Calculated properties

HfMg2N4Zr in #10; TPSS; calculated energy band gap 1.19 eV
Cd4STe5Zn2 in #156; r2SCAN meta-GGA; calculated energy band gap 0.62 eV
NbRh2Pd in P4/mmm; r2SCAN-L; calculated energy band gap 0.00 eV
AlLaPt2 in #166; r2SCAN+SOC; calculated energy band gap 0.00 eV
h-boron nitride, shear strain of +3% between the [0001] and [1-100] directions; evGW@r2SCAN; calculated energy band gap 6.69 eV; vs lab value: unstrained BN (h-BN, P63/mmc): band gap 5.9 eV (approximate)
Mg2P2Sr in #164; HSE06 hybrid DFT; calculated energy band gap 2.14 eV
AlInZr2 in #119; SCAN; calculated energy band gap 0.00 eV
Al3In5N8 in #8; DFT (PBEsol); calculated energy band gap 0.49 eV
LiO6Rb in #12; DFT (PBEsol); calculated energy band gap 0.00 eV
Cu2Nb in #71; DFT-LDA; calculated energy band gap 0.00 eV
Ag2CaSeTe in #156, at the lattice parameters of SrAg2SeTe; HSE06 hybrid DFT; calculated energy band gap 1.13 eV
IrMgTlZr in #216, at the lattice parameters of MgZrIrAl; GW (G0W0@PBE); calculated energy band gap 1.13 eV
AlNb3W2 in #123; HSE06 hybrid DFT; calculated energy band gap 0.00 eV
CaHgO2 in R-3m; WC; calculated energy band gap 2.10 eV
cesium hexafluorostannate(IV) in #164; DFT (PBEsol); calculated energy band gap 5.60 eV
BaCa2O6Se in #148, under biaxial strain of +1% in the (0001) plane; HSE06 hybrid DFT; calculated energy band gap 4.52 eV
B2PSb in P-4m2, +2.25% shear strain between [110] and [001]; HSE06 hybrid DFT; calculated energy band gap 1.17 eV
Al2As2InP in #119; HSE06 hybrid DFT; calculated energy band gap 2.03 eV
As2Cu3K2Rb in #166; HSE06 hybrid DFT; calculated energy band gap 2.07 eV
F2NiO2Sr2 in #139; MS-B86bl; calculated energy band gap 0.00 eV
GaRu6Sn4Zn in #191; rMS-RPBEl; calculated energy band gap 0.00 eV
orthorhombic SrPbO3 in Pnma; r2SCAN50; calculated energy band gap 3.70 eV; vs lab value: band gap 1.76 eV (optical)
HgNa2S4Si in #121, under uniaxial strain of -3% in the [110] direction; HSE06 hybrid DFT; calculated energy band gap 2.35 eV
bcc molybdenum, under uniaxial strain of -3% in the [001] direction; HSE12s; calculated energy band gap 0.00 eV; vs lab value: unstrained Mo (Im-3m): band gap 0 eV (a metal, no gap)
cubic barium titanium oxide in #221; r2SCAN meta-GGA; calculated energy band gap 2.17 eV; vs lab value: band gap 3.41 eV (thermal gap from high-temperature equilibrium conductivity (above 600 C), conductivity minimum vs PO2)
BeHg3S2Te2 in #35; r2SCAN+SOC; calculated energy band gap 0.38 eV
Ge2InO7Y in #5, +2% biaxial strain in (001), no Poisson relaxation; HISS; calculated energy band gap 5.47 eV
PtTe in #166, under biaxial strain of +0.8% in the (0001) plane; OFR2; calculated energy band gap 0.00 eV; vs lab value: unstrained PtTe (R-3m): band gap 0 eV (a metal, no gap)
Br5Cs2IZr in #107; evGW@r2SCAN; calculated energy band gap 5.56 eV
In3Al2P4Sb in Imm2, +1.6% uniaxial strain along [100], other dimensions held; r2SCAN meta-GGA; calculated energy band gap 0.94 eV
LiYPdSn in F-43m; HSE06 hybrid DFT; calculated energy band gap 0.47 eV
AsS3Y4 in #139; BEEF-vdW; calculated energy band gap 0.00 eV